Calculated properties

When MnSe2 in Pa-3 (+2% biaxial strain in the (001) plane) is calculated with DFT (PBEsol) (remark: not the ground state), the atomic volume is 16.8 Å3/atom.
We ran PET-OMAD-S (machine-learned potential) on tetragonal NaLaTa2O6 in P4/mmm (under biaxial strain of +2% in the (110) plane) and found that its atomic volume is 13.0 Å3/atom.
We ran SCAN on cubic VN and found that its atomic volume is 8.6 Å3/atom. As measured, VN (Fm-3m) has a volume of 8.82 Å³/atom (293 K, diffraction).
We ran DFT (PBE) on VTaO4 in Cmmm and found that its atomic volume is 11.3 Å3/atom.
When orthorhombic HfSi2O6 in C222 is calculated with PET-OMAD-S (machine-learned potential), the atomic volume is 16.9 Å3/atom.
When InGa4AlP6 in P3m1 is calculated with DFT (PBE), the atomic volume is 21.7 Å3/atom.
When hexagonal WP in P-6m2 is calculated with DFT (PBE), the atomic volume is 14.7 Å3/atom. When WP (Pnma) is measured, the volume is 14.39 Å³/atom (diffraction).
We ran MACE-MPA-0 (machine-learned potential) on hexagonal Cu3PAs in P-6m2 (P = 8 GPa) and found that its atomic volume is 16.3 Å3/atom.
We ran MACE-MPA-0 (machine-learned potential) on rhombohedral Mg2TiGeO6 in R3 and found that its atomic volume is 10.4 Å3/atom.
We ran DFT-LDA on hexagonal VSSe in P-6m2 (non-spin-polarized) and found that its atomic volume is 17.2 Å3/atom.
We ran DFT (PBE) on Hf2GeO6 in Immm and found that its atomic volume is 10.5 Å3/atom.
When half-Heusler LuPtSb in F-43m is calculated with CHGNet 0.3.0 (machine-learned potential), the atomic volume is 23.2 Å3/atom.
When BaSrTi2O6 in Pmm2 is calculated with PET-OMat-S (machine-learned potential), the atomic volume is 12.9 Å3/atom.
When tetragonal Pb2ZrTiO6 in P4mm (under uniaxial strain of -1% in the [110] direction) is calculated with DFT (PBEsol), the atomic volume is 13.4 Å3/atom.
We ran DFT (r2SCAN) on rhombohedral Sb (under biaxial strain of +1.2% in the (0001) plane) and found that its atomic volume is 31.8 Å3/atom. Experimentally, unstrained Sb (R-3m) has a volume of 30.21 Å³/atom (299 K, diffraction).
When trigonal In2Al4N3Sb3 in P3m1 is calculated with r2SCAN+rVV10, the atomic volume is 18.6 Å3/atom.